HSE run on Na2CaSnCl6 [R3] finished: lowest zone-center optical phonon frequency (negative if imaginary) = 73.24 cm^-1
GGA-PBEsol run on calcium metaniobate (CaNb2O6) [C2/m], +0.5% biaxial strain in the (001) plane finished: lowest zone-center optical phonon frequency (negative if imaginary) = 134.8 cm^-1, average electronic part of the relative permittivity = 4.288, static refractive index n(0) averaged over directions = 2.071; vs experimental value: unstrained CaNb2O6 (Pbcn): refractive index = 2.07 (along a, alpha index)
HSE run on In3AlP3Sb [Cm] finished: lowest zone-center optical phonon frequency (negative if imaginary) = 43.26 cm^-1
GGA-PBEsol run on MgIn2GeN4 [I-42m], -1.5% biaxial strain in the (100) plane finished: lowest zone-center optical phonon frequency (negative if imaginary) = 138.9 cm^-1
r²SCAN run on HfTiAu2 [P4mm], at 2.5 GPa finished: lowest zone-center optical phonon frequency (negative if imaginary) = 100.0 cm^-1
r²SCAN run on Ba2SrMg2As4 [C2/m] finished: lowest zone-center optical phonon frequency (negative if imaginary) = 74.20 cm^-1
HSE run on EuAgTeF [P4/nmm], on the lattice of EuAgSeF finished: lowest zone-center optical phonon frequency (negative if imaginary) = 66.21 cm^-1
HSE06+D3(BJ) run on YFClI [R3m] finished: lowest zone-center optical phonon frequency (negative if imaginary) = 91.85 cm^-1
r²SCAN run on InGaAl2N4 [I-42m], -2.4% biaxial strain in the (001) plane finished: lowest zone-center optical phonon frequency (negative if imaginary) = 181.3 cm^-1
GGA-PBEsol run on Cs2NaAsBr6 [Fm-3m] finished: lowest zone-center optical phonon frequency (negative if imaginary) = 10.43 cm^-1
r²SCAN run on t-hafnium oxide finished: lowest zone-center optical phonon frequency (negative if imaginary) = 69.15 cm^-1
HSE run on HfZrAg2 [P4mm] finished: lowest zone-center optical phonon frequency (negative if imaginary) = 116.8 cm^-1